Calculated properties

r²SCAN run on Hf3P4 (R-3m, rhombohedral) finished: mean atomic volume = 17.8 Å³/atom
r²SCAN run on Mg2CdO3 (Cmcm, orthorhombic) finished: E_form = -2.33 eV/atom
PET-MAD-S 1.6 (machine-learned potential) run on Zr2ZnN (R-3m, rhombohedral) (remark: without LO-TO splitting) finished: highest-frequency Γ mode without LO–TO splitting = 507 cm-1
PET-MAD-S 1.6 (machine-learned potential) run on NbW2Mo (Fm-3m, cubic) finished: E_form = 0.00 eV/atom
BLYP run on Sc3Ni2Cd (P4/mmm, tetragonal) finished: E_form = -0.50 eV/atom
HSE06 run on Sc2MgSe4 spinel finished: calculated bandgap energy = 2.05 eV; vs measured: band gap 2.3 eV (powder, optical absorption)
PET-OMAD-S (machine-learned potential) run on Y2GaAl (P4/mmm) finished: G_VRH = 34.48 GPa, Hill Young's modulus EH = 87.59 GPa, single-crystal elastic constant C11 = 84.82 GPa, single-crystal elastic constant C12 = 53.07 GPa, single-crystal elastic constant C13 = 53.17 GPa, single-crystal elastic constant C33 = 82.93 GPa
PBEsol run on Pb6SnSe7 (I4/mmm) finished: E_form = -0.53 eV/atom
r²SCAN run on Li5CuO4 (C2/m, monoclinic), -1.5% biaxial strain in the (100) plane, other dimensions held finished: E_strain = 2.871 meV/atom, direction-averaged in-plane stress σip (positive for tension) = -3.388 GPa
HSE06+D3(BJ) run on SnHfV2S8 (P2/m, monoclinic) (remark: doubtful: the cell isn't fully relaxed) finished: total magnetic moment per atom = 0.17 Bohr magnetons per atom
r²SCAN run on Y6WO12 (R-3, rhombohedral), +1.5% biaxial strain in the (11-20) plane finished: E_strain = 4.774 meV/atom, direction-averaged in-plane stress σip (positive for tension) = 3.683 GPa
r²SCAN run on Ag3Co4Si4 (I-43m) finished: D(E) averaged from about 0.4 eV below to about 0.4 eV above EF = 0.496 states/eV per atom